Computed values

When a La dopant on a Lu site in LuH3O3 in P63 (substitution level 1/4) is calculated with DFT (PBEsol), the lattice constant a is 6.229 Å, the lattice constant c is 3.517 Å, the mean distance from the doped site to its 15 nearest neighbours is 2.640 Å and the change in volume per atom is 5.576 %.
When a (10-10)-oriented slab of AlGaInAs3 (thickness ≈ 7 Å, indices referred to the ordered cell) is calculated with DFT (PBEsol), the lattice constant a is 4.092 Å, the lattice constant b is 20.26 Å, the mean distance to the nearest neighbour is 2.461 Å and the height between the outermost atoms is 5.498 Å.
We ran PBE+D3(BJ) on a Re dopant on a Mo site (next to 6 Te) in MoSTe in P-3m1 (dopant: Re, 8.33%) and found that its lattice constant a is 3.306 Å, its lattice constant c is 25.78 Å, its mean distance from the doped site to its 6 nearest neighbours is 2.687 Å and its change in volume per atom is -0.482 %.
We ran DFT (PBEsol) on Au in I4/mmm (with +1.6% equibiaxial strain applied parallel to (001)) and found that its lattice constant a is 2.931 Å and its lattice constant c is 3.959 Å.
When AlGaO3 in R3c is calculated with DFT (PBE), the lattice constant a is 4.939 Å, the lattice constant c is 13.35 Å, the density is 5.112 g/cm³, the mean distance to the nearest neighbour is 1.902 Å and the shortest distance between two atoms is 1.894 Å.
When HgMgSe2 in Cm (+2% in-plane biaxial strain, (10-10)-oriented (pseudocubic {211})) is calculated with DFT-LDA, the lattice constant a is 7.205 Å, the lattice constant b is 4.339 Å and the lattice constant c is 7.317 Å.
When Al4GaYN6 in Cm is calculated with DFT (PBEsol), the lattice constant a is 11.77 Å, the lattice constant b is 3.225 Å and the lattice constant c is 7.606 Å.
When Fe2Ni2AuCu in Pm is calculated with DFT (PBE), the lattice constant a is 4.467 Å, the lattice constant b is 2.659 Å and the lattice constant c is 6.427 Å.
When a Cl dopant on an O site (site 4 of 6) in Zn5CdO6 in P3m1 (substitution level 1/18) is calculated with DFT (PBE), the lattice constant a is 3.366 Å, the lattice constant c is 16.65 Å, the mean distance from the doped site to its 4 nearest neighbours is 2.464 Å and the change in volume per atom is 3.893 %.
We ran r2SCAN meta-GGA on substitutional In in hexagonal diamond Si (substitution level 1/36) and found that its lattice constant a is 3.841 Å, its lattice constant c is 6.392 Å, its mean distance from the doped site to its 4 nearest neighbours is 2.534 Å and its change in volume per atom is 1.523 %.
We ran DFT (PBEsol) on ZrV2CN2 in P3m1 and found that its lattice constant a is 3.030 Å, its lattice constant c is 7.330 Å, its density is 6.641 g/cm³, its mean distance to the nearest neighbour is 2.099 Å and its shortest distance between two atoms is 2.054 Å.
When VWSe4 in P-6m2 is calculated with PBE+D3(BJ), the lattice constant a is 3.285 Å and the lattice constant c is 12.55 Å.
When ZnCdS2 in R3m is calculated with DFT (PBEsol), the lattice constant a is 3.941 Å, the lattice constant c is 19.56 Å, the density is 4.581 g/cm³, the mean distance to the nearest neighbour is 2.371 Å and the shortest distance between two atoms is 2.310 Å.
We ran DFT (PBE) on Ge7Si3 in Cm and found that its lattice constant a is 6.946 Å, its lattice constant b is 4.010 Å and its lattice constant c is 16.53 Å.
When O substituting for N in NbN in P-3m1 (1 in 18) is calculated with r2SCAN meta-GGA, the lattice constant a is 2.921 Å, the lattice constant c is 5.865 Å, the mean distance from the doped site to its 6 nearest neighbours is 2.274 Å and the change in volume per atom is -0.005 %.
We ran r2SCAN meta-GGA on Hf substituting for La (site 1 of 2) in La3Al11 in Immm (11.1% Hf) and found that its lattice constant a is 4.456 Å, its lattice constant b is 9.939 Å, its lattice constant c is 12.96 Å, its mean distance from the doped site to its 16 nearest neighbours is 3.348 Å and its change in volume per atom is -2.092 %.
When L10 NiFe in P4/mmm is calculated with DFT (PBEsol), the lattice constant a is 2.467 Å, the lattice constant c is 3.534 Å, the density is 8.845 g/cm³, the mean distance to the nearest neighbour is 2.467 Å and the shortest distance between two atoms is 2.467 Å. When it is measured, a = 2.533, c = 3.582 Å (tetrataenite, X-ray diffraction). When NiFe (tetrataenite, P4/mmm) is measured, the density is 8.275 g/cm³ (calculated from cell).
We ran DFT (PBEsol) on HgZnSSe in P3m1 and found that its lattice constant a is 4.038 Å, its lattice constant c is 13.47 Å, its density is 6.582 g/cm³, its mean distance to the nearest neighbour is 2.444 Å and its shortest distance between two atoms is 2.312 Å.
We ran DFT (PBEsol) on a Ge dopant on a Si site in ZnSiN2 in R3m (substitution level 1/7) and found that its lattice constant a is 3.076 Å, its lattice constant c is 15.53 Å, its mean distance from the doped site to its nearest neighbour is 1.762 Å and its change in volume per atom is 1.371 %.
When a Cd dopant on an Al site (site 2 of 3) in Al3Ga5Se8 in P3m1 (dopant: Cd, 8.33%) is calculated with PBE+D3(BJ), the lattice constant a is 3.775 Å, the lattice constant c is 31.76 Å, the mean distance from the doped site to its 4 nearest neighbours is 2.606 Å and the change in volume per atom is 0.086 %.
We ran DFT-LDA on a Cu dopant on a Cd site in Cr2CdS4 in I41/amd (substitution level 1/4) and found that its lattice constant a is 7.012 Å, its lattice constant c is 9.932 Å, its mean distance from the doped site to its 4 nearest neighbours is 2.262 Å and its change in volume per atom is -3.305 %.
When an isolated sheet of In2ZnS4 is calculated with DFT (PBE), the lattice constant a is 3.918 Å and the height between the outermost atoms is 9.684 Å.
When an As dopant on a Se site in PtSnS3Se in P3m1 ((0001) biaxial strain ε_∥ = -0.8% (ordered-cell indexing), 1 of 4 sublattice sites) is calculated with PBE+D3(BJ), the lattice constant a is 3.618 Å, the lattice constant c is 11.22 Å, the mean distance from the doped site to its 3 nearest neighbours is 2.709 Å and the change in volume per atom is 0.787 %.
When Zn4MgO5 in R3m is calculated with DFT (PBE), the lattice constant a is 3.267 Å and the lattice constant c is 39.89 Å.
We ran DFT (PBEsol) on SrNi2As2 in I4/mmm and found that its lattice constant a is 4.120 Å, its lattice constant c is 10.15 Å, its density is 6.842 g/cm³, its mean distance to the nearest neighbour is 2.529 Å and its shortest distance between two atoms is 2.353 Å. In experiments on it, a = 4.148, c = 10.231 Å (ThCr2Si2-type collapsed tetragonal, single crystal, 300 K, single-crystal XRD).
We ran DFT (PBE) on an As dopant on a Si site (site 6 of 7) in Ge9Si7 in P3m1 (substitution level 1/21) and found that its lattice constant a is 3.981 Å, its lattice constant c is 26.13 Å, its mean distance from the doped site to its 4 nearest neighbours is 2.506 Å and its change in volume per atom is 0.645 %.
When 2H-WSSe is calculated with r²SCAN+D3(BJ), the lattice constant a is 3.233 Å and the lattice constant c is 12.71 Å.
We ran DFT (PBEsol) on a Pb dopant on a Bi site in half-Heusler BiNiY (substitution level 1/8) and found that its lattice constant a is 6.396 Å, its mean distance from the doped site to its 4 nearest neighbours is 2.778 Å and its change in volume per atom is 0.321 %.
When CdI2-type FeBr2 is calculated with rVV10, the lattice constant a is 3.747 Å, the lattice constant c is 6.176 Å, the density is 4.769 g/cm³, the mean distance to the nearest neighbour is 2.639 Å and the mean spacing of the layers is 6.176 Å. In experiments on it, a = 3.74, c = 6.17 Å (CdI2 type) and the density is 4.636 g/cm³ (298 K).
We ran DFT (PBE) on an Al dopant on a Sn site in SnSi7 in Pmm2 (substitution level 1/4) and found that its lattice constant a is 3.930 Å, its lattice constant b is 7.905 Å, its lattice constant c is 5.618 Å, its mean distance from the doped site to its 4 nearest neighbours is 2.451 Å and its change in volume per atom is -1.160 %.
When MoSiC2 in P63mc is calculated with r2SCAN meta-GGA, the lattice constant a is 3.108 Å and the lattice constant c is 11.13 Å.
We ran r2SCAN meta-GGA on AlIn3S6 in R3 and found that its lattice constant a is 6.460 Å and its lattice constant c is 17.36 Å.